| Formula | Space group | Case | Functional | Remark | Atomic volume [A^3/atom] | measured |
|---|---|---|---|---|---|---|
| C6H2Cl2O4 | P21/c | - | HSE06+D3 | - | 13 | volume 12.31 Å³/atom (100 K, diffraction) |
| Br5ClCs2Hf | I4mm | - | DFT-r2SCAN | - | 36 | - |
| VCr5 | Cmmm | - | DFT-PBEsol | - | 11 | - |
| β-TeO2 | Pbca | -3% biaxial strain in the (001) plane | r2SCAN+D3(BJ) | - | 15 | unstrained TeO2 (Pbca): volume 15.36 Å³/atom (diffraction) |
| C4CuInN4 | P-43m | - | DFT-r2SCAN | - | 22 | - |
| Ba4Al2Ge2AsP | Pm | - | LAK | - | 35 | - |
| FK3S | Pm-3m | - | SCAN | - | 25 | - |
| Ca3F2Fe2O5 | I4/mmm | - | MACE-MPA-0 (machine-learned potential) | - | 13 | - |
| ordered CdS0.75Te0.25 | Cmmm | - | PET-MAD-S 1.6 (machine-learned potential) | - | 22 | - |
| CoGa4IrSc2 | Amm2 | -1% biaxial strain parallel to (001) | SevenNet-0 (machine-learned potential) | - | 16 | - |
| AgCa2CuLa2O8 | Amm2 | - | MACE-MPA-0 (machine-learned potential) | - | 14 | - |
| H8NC3Cl | P21/c | [010] axis strained uniaxially by +2.4% | DFT-PBEsol | - | 9 | unstrained H8NC3Cl (P21/c): volume 9.42 Å³/atom (296 K, diffraction) |
| Al2CrMnPt4 | P4/mmm | - | DFT-r2SCAN | not the ground state | 15 | - |
| Co2CuFeGe8La4 | Cm | - | DFT-r2SCAN | - | 19 | - |
| B2Cu2S3Se | Pc | [100] axis strained uniaxially by -1.5% | PET-MAD-S 1.6 (machine-learned potential) | - | 15 | - |
| Ag3Ir2Co5 | P3m1 | - | PET-OMat-S (machine-learned potential) | - | 14 | - |